First-principles data

| formula | space group | system | lab value | theory | remark | result |
|---|---|---|---|---|---|---|
| wurtzite AlN | P63mc | (11-20) surface, 9.4 Å film | AlN (P63mc): ionisation energy 9.5 eV (air-exposed epitaxial film, unchanged after sputter and anneal, synchrotron ARUPS) | DFT (PBE) | - | ionization potential 5.82 eV |
| Be₂BiI | P3m1 | (112̄0) surface, 10.3 Å film | - | HSE06+D3(BJ) | doubtful: the cells may differ in a second way, such as a distortion that only some of them made, so their differences needn't come from the stated change | electron affinity χ 3.21 eV |
| 3C-GaP | - | - | volume 20.24 Å³/atom (diffraction) | PBE+D4 | - | mean atomic volume 20.0 Å^3/atom |
| LiAlO2 | P3m1 | Mg substituting for Al, 1 in 9 | - | DFT (PBEsol) | - | cell length a 3.063 Å; cell parameter along the c axis 4.910 Å; average nearest-neighbor distance at the 4-coordinate dopant site 2.040 Å; atomic volume change ΔΩ/Ω0 0.176 % |
| Be3ZnO4 | Amm2 | neutral Zn vacancy, 32-atom cell | - | DFT (PBE) | - | average displacement of first-nearest-neighbor atoms away from the defect site -0.007 Å; largest displacement of a host atom 0.222 Å |
| Bi₂Sb₂SeTe₅ | C2/m | freestanding sheet, 1 layer | - | r2SCAN+D3(BJ) | - | formation energy per atom -0.16 eV/atom |
| Th2S3-type Ti2O3 | Pnma | (100) surface, 3.9 Å film | - | DFT (PBE) | - | electron affinity χ 4.04 eV |
| Si₃GeO₈ | C2 | neutral vacant Si site (Va_Si) (site 1 of 2), 24-atom cell | - | DFT (r2SCAN) | - | computed largest eigenvalue gap in the neighborhood of the Fermi level 2.781 eV; computed E_LUMO − E_HOMO 1.506 eV |
| Cu | - | (001) thin film, about 11 Å thick | - | rSCAN | - | WF 4.66 eV |
| GaAlBAs₃ | P3m1 | (112̄0) surface, 7.7 Å film | - | revPBE | - | electron affinity χ 4.17 eV |
| Fe3Ni | Fm-3m | Ag substituting for Ni, 1 in 8 | - | AM05 | doubtful: it includes the strain energy of another functional's geometry | ΔE_sub 1.51 eV |
| Sn₂SiGe | Imm2 | (110) surface, 8.3 Å film, hydrogen-capped | - | DFT (PBE) | - | electron affinity χ 3.81 eV |
| C | R-3 | (10-11) surface, 10.3 Å film, hydrogen-capped | - | r2SCAN+D3(BJ)-ATM | - | electron affinity χ 0.65 eV |
| SrAu₂ | P6/mmm | neutral vacant Sr site (Va_Sr), 36-atom cell | - | DFT (PBE) | - | density of states within about 0.4 eV of the Fermi energy 0.298 states/eV per atom |
| WGeSi | I4mm | (110) surface, 13.9 Å film | - | optB86b-vdW | - | total density of states (TDOS) at EF 0.624 states/eV per atom |
| PdNiSi₂ | Pmn2₁ | (010) surface, 5.4 Å film | - | DFT (PBE) | - | WF 4.83 eV |